Computed values

TlMnF6 (R-3), on the lattice of TlCoF6 by DFT-HSE06 (remark: doubtful: the result may owe much to the strain of another method's geometry) → magnetic moment 0.3 μB/atom
AuK3S2 (R-3c) by PET-OMAD-S (machine-learned potential) → ΔH_f -1.0 eV atom⁻¹
10H-SiC (P3m1), at 16 GPa by DFT-PBEsol → frequency of the lowest Γ-point optical mode (negative values denote imaginary frequencies) 90.09 cm-1, one-third of the trace of the high-frequency dielectric tensor 7.043, isotropically averaged refractive index n(λ → ∞) 2.654, n_e − n_o 0.054; vs experiment: SiC (F-43m) at ambient pressure: electronic permittivity = 6.52; SiC (moissanite, P63mc) at ambient pressure: size of the birefringence = 0.043 (synthetic); SiC (wurtzite, P63mc) at ambient pressure: refractive index = 2.654
NiRu5 (P-6m2), +1.2% axial strain in the [1-100] direction by DFT-r2SCAN → avg. transverse strain ε_T -0.297 %
tetragonal GaMn3 by DFT-r2SCAN → computed E_gap 0.0 eV; vs experiment: band gap = 0 eV (tetragonal DO22, a metal, no gap)
CoTe5 (P2/m), at p = 2 GPa by BEEF-vdW → volume 28 Å^3/atom
D022-TiGa3 (I4/mmm) by DFT-PBEsol → average DOS within approximately ±0.2 eV of the Fermi level 0.358 states/eV per atom, average band velocity magnitude at E_F 5.540 10⁵ m/s, isotropic shear modulus μ (Hill approximation) 83.02 GPa, Young's modulus (Voigt–Reuss–Hill average) 200.2 GPa, C11 208.8 GPa, C12 91.35 GPa
SnPbSc2O6 (R3) by DFT-r2SCAN → electron band mass 0.77 m_e
LiSb3O4Cl2 (Amm2) by MACE-MPA-0 (machine-learned potential) → volume 17 Å^3/atom
ErRbTe2 (R-3m), fixed KErTe2 cell by DFT-HSE06 (remark: doubtful) → computed E_gap 2.0 eV
Ni2Co4Li3Ge3 (Imm2) by DFT-PBEsol → computed E_gap 0.0 eV
In3AlSb2As2 (C2) by SevenNet-0 (machine-learned potential) → isotropic shear modulus μ (Hill approximation) 15.44 GPa, Young's modulus (Voigt–Reuss–Hill average) 41.58 GPa, VRH Poisson's ratio 0.346, hardness (Vickers, empirical estimate) 2.332 GPa, longitudinal wave speed c_L in a polycrystal 3.592 km/s, polycrystalline transverse sound velocity 1.741 km/s
TaNb2Pt3 (P4/mmm) by MACE-MPA-0 (machine-learned potential) → frequency of the lowest Γ-point optical mode (negative values denote imaginary frequencies) 65.94 cm-1
Ga2FeO4 (P-3m1) by rVV10 → calculated density 5.220 g/cc, average nearest-neighbour interatomic distance 1.914 Å, unit-cell edge length a 3.186 Å, mean distance d_avg of the 6 nearest atoms from the Fe site 2.137 Å
Al5InSbAs5 (Cm) by DFT-PBEsol → isotropic shear modulus μ (Hill approximation) 30.83 GPa, Young's modulus (Voigt–Reuss–Hill average) 78.88 GPa, highest Gamma-point phonon wavenumber of the calculated cell 372.1 cm-1, In6SbAs5–Al6SbAs5 mixing energy (Cm endmembers as reference) 6.036 meV/atom, VRH Poisson's ratio 0.279, hardness (Vickers, empirical estimate) 4.656 GPa
WNbS4 (C2/m) by DFT-r2SCAN (remark: doubtful: it includes the strain energy of another functional's geometry) → ΔH_f -0.9 eV atom⁻¹
Ga2AlN3 (P3m1), at 5 GPa by G0W0+BSE → BSE refractive index at 589 nm 2.216
AlSc3N4 (I4/mmm), ε_biax = -0.5% in the (001) plane by HSEsol → computed minimum vertical band gap 1.305 eV
ZnLiSr (P4/nmm) by PET-OMat-S (machine-learned potential) (remark: without LO-TO splitting) → highest optical phonon frequency at Γ 271 cm-1
HgCd2MgS4 (Pm), +2.4% strain along the [001] axis, no transverse cell relaxation by rSCAN → computed E_gap 1.4 eV
Pb2HfGeN4 (Cm) by SevenNet-0 (machine-learned potential) (remark: without LO-TO splitting) → highest optical phonon frequency at Γ 735 cm-1
Mn2GeSiAs4 (I-4) by DFT-HSE06 (remark: not the ground state) → magnetic moment 1.2 μB/atom
B27 titanium monosilicide, ε_biax = +0.8% in the (100) plane by DFT-HSE06 → volume 15 Å^3/atom
AuAgTa3 (I4mm) by DFT-r2SCAN → volume 18 Å^3/atom
AuIn5 (P4/mmm) by DFT-r2SCAN → computed E_gap 0.0 eV
Na3As-type trisodium antimonide, at p = 8 GPa by DFT-PBEsol → volume 23 Å^3/atom; vs experiment: Na3Sb (P63/mmc) at ambient pressure: volume = 29.48 Å³/atom (diffraction)
Sr2ScO3H (I4mm), on the lattice of Sr2AlO3H by DFT-HSE06 → computed E_gap 5.2 eV
Ni4ZrTi2Sb4 (I-42m) by DFT-PBEsol → orientationally averaged effective hole mass (harmonic average) 0.832 m_e, isotropic shear modulus μ (Hill approximation) 66.07 GPa, Young's modulus (Voigt–Reuss–Hill average) 168.6 GPa, C11 219.0 GPa, C12 82.82 GPa, C13 80.84 GPa
Al6P3SbAs2 (Cm) by PBEsol+D3(BJ) (remark: doubtful: it includes the strain energy of another functional's geometry) → ΔH_f -0.3 eV atom⁻¹
ZnMg2Ba (R3m) by MACE-MPA-0 (machine-learned potential) (remark: without LO-TO splitting) → highest optical phonon frequency at Γ 234 cm-1
TaLaAs (P4/nmm) by DFT-HSE06 (remark: without LO-TO splitting) → highest optical phonon frequency at Γ 218 cm-1
ZrKSbO5 (C2/c), fixed KZrPO5 cell by DFT-r2SCAN → frequency of the lowest Γ-point optical mode (negative values denote imaginary frequencies) -50.46 cm-1, one-third of the trace of the high-frequency dielectric tensor 3.731, isotropically averaged refractive index n(λ → ∞) 1.932